Measurements on BN (hexagonal (layered), P63/mmc) find a smallest direct gap of 6.42 eV (film, 300 K, photocurrent excitation spectroscopy).
Task: estimate the DFT (PBE) result for wurtzite boron nitride (pressurized to 2.5 GPa).
Answer: calculated smallest direct gap 8.342 eV

Task: estimate the revPBE result for rubidium platinum carbide (Rb2PtC2) [P-3m1] (+3% biaxial strain in (0001), no Poisson relaxation).
Answer: calculated smallest direct gap 1.027 eV

Task: estimate the PBE0 result for Ge3Si [P-4m2].
Answer: calculated smallest direct gap 1.824 eV

As measured, unstrained BAs (F-43m) has a smallest direct gap of 4.12 eV (298 K, ellipsometry).
Q: What does GW (G₀W₀@PBE) give for cubic boron arsenide (+3% biaxial strain in (001), no Poisson relaxation)?
A: The calculated smallest direct gap is 3.720 eV.

Task: estimate the GLLB-SC result for LiBGeO4 [I-4] (pressurized to 1.5 GPa).
Answer: calculated smallest direct gap 8.082 eV

As measured, CdSe (sphalerite, F-43m) at ambient pressure has a band gap of 1.7 eV (300 K, direct).
Task: estimate the HSE06 hybrid DFT result for zinc-blende cadmium selenide (pressurized to 3 GPa).
Answer: calculated smallest direct gap 1.358 eV

Task: estimate the DFT-LDA result for LT-TiPtGe (pressurized to 3 GPa).
Answer: calculated smallest direct gap 1.829 eV

Task: estimate the LAK result for Pb2STe [R-3m].
Answer: calculated smallest direct gap 1.197 eV

Q: What does HSE06@PBE give for GaBAsSb [R3m] ((0001) in-plane biaxial strain of +1.6%)?
A: The calculated smallest direct gap is 1.251 eV.

Q: What does DFT-LDA give for half-Heusler ScPtSb [F-43m]?
A: The calculated smallest direct gap is 1.058 eV.

Q: What does DFT-LDA give for AlBP2 [P3m1]?
A: The calculated smallest direct gap is 1.354 eV.

Task: estimate the DFT (PBE) result for yttrium gallium nitride (YGaN2) [P-4m2].
Answer: calculated smallest direct gap 1.664 eV

Task: estimate the r2SCAN meta-GGA result for CaScGeH [P3m1] (lattice fixed to that of CaGaGeH).
Answer: calculated smallest direct gap 1.534 eV

Task: estimate the r2SCAN0 result for zinc-blende BeS [F-43m] (+1.5% uniaxial strain along [111]).
Answer: calculated smallest direct gap 7.681 eV

Q: What does GW (G₀W₀@PBE) give for antifluorite lithium sulphide?
A: The calculated smallest direct gap is 6.084 eV.

Task: estimate the HSE06@PBE result for AgReO4 [I41/a].
Answer: calculated smallest direct gap 3.917 eV